{"formula": "In4Al3P6Sb", "sg": "Cm", "case": "+4.5% shear strain between [001] and [010]", "xc": "r²SCAN", "elastic strain energy [meV atom⁻¹]": 7.190, "shear component of the stress tensor [GPa]": 2.090}
{"formula": "Sr2Mn2OTe2F2", "sg": "I4/mmm, tetragonal", "case": "-1% uniaxial strain along [110]", "xc": "LDA+U", "magnetization M [μ_B/atom]": 0.00}
{"formula": "Na2AlH5", "sg": "P4/mmm, tetragonal", "xc": "DFT-LDA", "electron effective mass m* [m₀]": 0.41}
{"formula": "MgZrNi2", "sg": "Immm, orthorhombic", "xc": "HSE", "V/N [Å³ per atom]": 14.9}
{"formula": "SrCaWMoO8", "sg": "I-4, tetragonal", "xc": "GGA-PBEsol", "low-frequency dielectric constant": 10.9}
{"formula": "MnS2", "sg": "R-3m", "case": "+2.4% biaxial strain in the (0001) plane", "xc": "r2SCAN+rVV10", "remark": "without LO-TO splitting", "top zone-centre optical mode [cm^-1]": 368, "expt.": "unstrained MnS2 (pyrite, Pa-3): highest zone-centre phonon 480 cm⁻¹ (powder, Raman scattering in diamond anvil cell)"}
{"formula": "MgZn2C3N6", "sg": "C2/m, monoclinic", "xc": "r²SCAN", "V/N [Å³ per atom]": 10.7}
{"formula": "KNa2Sb", "sg": "Fm-3m, cubic", "xc": "GGA-PBEsol", "lowest optical-branch frequency at the BZ center (negative for an imaginary mode) [cm^-1]": 91.83, "orientation-averaged phonon thermal conductivity at 300 K [W/m-K]": 1.175, "mean phonon thermal conductivity κ_ph at 300 K, excluding phonon-isotope scattering [W/m-K]": 1.176}
{"formula": "Ca2AlGeP", "sg": "P21/m, monoclinic", "xc": "HSE", "theoretical electronic band gap [eV]": 0.44}
{"formula": "HfTa3P4", "sg": "Pm-3m, cubic", "xc": "r2SCAN+rVV10+SOC", "V/N [Å³ per atom]": 16.3}
{"formula": "scandium oxysulfide", "sg": "P-3m1, trigonal", "case": "-1.5% uniaxial strain along [0001]", "xc": "r²SCAN", "remark": "without LO-TO splitting", "top zone-centre optical mode [cm^-1]": 524}
{"formula": "SnPt2S2Se4", "sg": "C2, monoclinic", "xc": "B1WC", "theoretical electronic band gap [eV]": 1.50}